Simulation summary

crystal & space group & system & lab value & theory & remark & result \\
\hline
monoclinic Hf1 O6 Pt1 Sr2 & C2/m & - & - & MACE-MPA-0 (machine-learned potential) & - & formation energy -2.62 eV/atom \\
rhombohedral Al5 As4 In2 P3 & R3m & - & - & PBEsol+D3(BJ) & doubtful: it includes the strain energy of another functional's geometry & formation energy -0.31 eV/atom \\
Al6As5Sb & C222 & at 2 GPa & - & DFT-PBEsol & - & volume 23.3 Å³/atom \\
monoclinic Ge3 Sn1 Y4 & Cm & - & - & DFT-HSE06 & - & formation energy -0.94 eV/atom \\
2H-vanadium(IV) selenide & P6_3/mmc & - & - & DFT (LDA) & - & magnetic moment 0.16 μB/atom \\
tetragonal Be2 Na1 P2 Rb1 & P4mm & - & - & optB88-vdW & - & volume 19.6 Å³/atom \\
rhombohedral yttrium monoaluminate & R-3c & - & YAlO3 (P63/mmc): volume 12.34 Å³/atom (diffraction) & DFT-PBEsol & - & volume 10.0 Å³/atom \\
monoclinic Au1 Mg1 Zn1 & Pm & - & - & DFT-PBEsol & - & bulk modulus 92 GPa \\
tetragonal Ag1 Cd1 O4 P1 & I-4 & - & - & evGW0@r²SCAN & - & calculated band gap 4.04 eV \\
monoclinic Ga3 In3 P4 Sb2 & Cm & - & - & B3PW91 & - & calculated band gap 1.03 eV \\
monoclinic As2 Ga4 In1 N2 Sb1 & Cm & - & - & DFT-HSE06 & doubtful: it includes the strain energy of another functional's geometry & formation energy -0.15 eV/atom \\
Ag2InAlSeS3 & P1 & - & - & DFT-r2SCAN & - & density 4.672 g/cm³; mean distance to the nearest neighbour 2.379 Å; lattice constant a 5.836 Å; lattice constant b 5.922 Å; lattice constant c 6.848 Å; mean distance from the Ag site to its 4 nearest neighbours 2.592 Å \\
trigonal Na2 S3 Se1 Ta2 & P3m1 & - & - & r²SCAN+rVV10+SOC & - & volume 18.0 Å³/atom \\
KTlIn2Cl4 & P2/m & on the lattice of RbTlIn2Cl4 & - & evGW0@r²SCAN & - & calculated band gap 3.77 eV \\
hexagonal iron monoboride & P-6m2 & (11-20) plane strained biaxially by +2.25%, remaining dimensions unchanged & - & DFT-r2SCAN & - & density of states within about 0.2 eV of the Fermi level 0.434 states/eV per atom; mean Fermi velocity 3.697 10⁵ m/s; energy relative to the unstrained cell 18.80 meV/atom; mean in-plane stress, positive in tension 15.82 GPa \\
SrLi2GeS2Se2 & C2 & - & - & DFT-HSE06 & - & volume 22.7 Å³/atom \\
cubic Au1 Co4 Sc1 & F-43m & - & - & DFT-HSE06 & - & density of states within about 0.2 eV of the Fermi level 0.369 states/eV per atom; spin polarisation near the Fermi level -41.54 %; largest spin moment on one atom 1.955 μB \\
tetragonal Co1 Cs1 O2 & P4/nmm & - & - & DFT-PBEsol & not the ground state; doubtful: it relaxed to a cell whose proportions differ from the given one's by over 8% & volume 16.9 Å³/atom \\
Zr2VRe & R-3m & - & - & WC & - & density of states within about 0.4 eV of the Fermi level 0.861 states/eV per atom; largest spin moment on one atom 2.272 μB \\
monoclinic Be1 Pb3 S4 & C2/m & - & - & DFT-r2SCAN & - & electron effective mass 0.27 m_e \\
NbTaMo4 & P3m1 & - & - & DFT-r2SCAN & - & density of states within about 0.2 eV of the Fermi level 0.462 states/eV per atom; Drude plasma energy (mean over directions) 7.205 eV; Drude plasma energy (in the basal plane) 7.500 eV; Drude plasma energy (along c) 6.573 eV; resistivity times mean free path, ρλ (mean over directions) 8.155 10⁻¹⁶ Ω m²; resistivity times mean free path, ρλ (in the basal plane) 7.655 10⁻¹⁶ Ω m² \\
monoclinic magnesium metasilicate & C2/m & - & MgSiO3 (phase not stated): static permittivity 6 (ceramic, at 1 MHz) & DFT-PBEsol & - & static dielectric constant 7.5 \\
TiPdPtAu & I-4m2 & - & - & revTPSS & - & density of states within about 0.2 eV of the Fermi level 0.394 states/eV per atom; mean Fermi velocity 4.802 10⁵ m/s \\
monoclinic Mg2 Mo1 O8 Sc2 W1 & C2/m & - & - & DFT-r2SCAN & not the ground state; without LO-TO splitting & highest zone-center phonon 656 cm-1 \\